Computed values

According to rev-vdW-DF2, CuGaO₂ (copper gallium oxide) (space group No. 36) (+0.75% biaxial strain in the (001) plane) has a calculated E_gap of 0.00 eV. When unstrained CuGaO2 (phase not stated) is measured, the optical gap is 3.6 eV (direct absorption edge, at F and L points).
According to Stillinger-Weber (force field), HgZnSSe (space group No. 160) has a mean atomic volume of 24.0 Å³ per atom.
At the HSE06@PBE level, GeY2S4 (space group I-4m2) shows a calculated smallest direct gap of 1.955 eV.
At the PBEsol level, Mn₃C (trimanganese carbide) (space group No. 63) (at 6 GPa) (remark: doubtful) shows an electronic DOS in a window of about ±0.2 eV centered on the Fermi energy of 1.089 states/eV per atom.
According to PBE+D4, Mg₅ZnO₆ (space group No. 65) has a mean atomic volume of 9.7 Å³ per atom.
At the PBEsol level, InSe (indium monoselenide) (space group No. 62) shows a density ρ of 6.308 g/cc, a ⟨dNN⟩ of 2.703 Å, a unit-cell edge length a of 9.614 Å, a b-axis length of 3.938 Å, a c-axis lattice parameter of 5.389 Å and a shortest distance between indium and a neighbouring atom of 2.703 Å. Experimentally, InSe (phase not stated) has a density of 5.55 g/cm³.
According to PBE, ZrTa₂C₃ (space group No. 15) has an electronic DOS in a window of about ±0.4 eV centered on the Fermi energy of 0.290 states/eV per atom and a configurational energy (Immm ordering taken as zero) of 0.215 meV per atom.
At the r²SCAN level, ScZnInO₄ (space group No. 160) (+2.25% biaxial strain in the (11-20) plane) shows a calculated E_gap of 2.11 eV.
According to HSE06, WMoS₄ (space group No. 187) (+3% biaxial strain in the (0001) plane) has a calculated E_gap of 0.82 eV. In experiments on unstrained WMoS4 (alloy, P63/mmc), the band gap is 1.4 eV (photoluminescence at ambient conditions).
At the PBE level, Y₄P₃F₃ (space group No. 10) shows a softest optical mode frequency at q = 0 (negative if unstable) of 17.97 cm-1.
At the PBE level, Sn₂WO₅ (space group No. 12) (remark: doubtful: it includes the strain energy of another functional's geometry) shows a formation energy of -1.69 eV/atom.
According to r²SCAN, NaLi3H8N4 (space group C2) has a calculated E_gap of 3.17 eV.
At the PBE level, RuCoPdNi (space group No. 47) (-1.5% biaxial strain in the (001) plane) shows an electronic DOS in a window of about ±0.2 eV centered on the Fermi energy of 1.343 states/eV per atom, a DOS spin polarization near EF of -11.92 %, a largest atomic spin magnetic moment of 1.779 μB, a strain energy of 5.837 meV per atom and an average in-plane stress (tensile positive) of -4.686 GPa.
According to PBE+SOC, a 2D sheet of WTe₂ (tungsten ditelluride) (+1.5% biaxial strain in its plane) has a reciprocal of the direction-averaged inverse hole effective mass of 0.255 mₑ, a strain energy of 4.914 meV per atom and an average in-plane stress σ2D (+ tensile, − compressive) of 1.431 N/m.
At the PBEsol level, CaCeCoO₄ (space group No. 39) (remark: doubtful) shows an electronic DOS in a window of about ±0.4 eV centered on the Fermi energy of 0.809 states/eV per atom and a DOS spin polarization near EF of 29.92 %.
At the PBEsol level, Ag₂TaNbO₆ (space group No. 146) (+3.6% biaxial strain in the (0001) plane) shows a strain perpendicular to the (0001) plane of -3.761 %.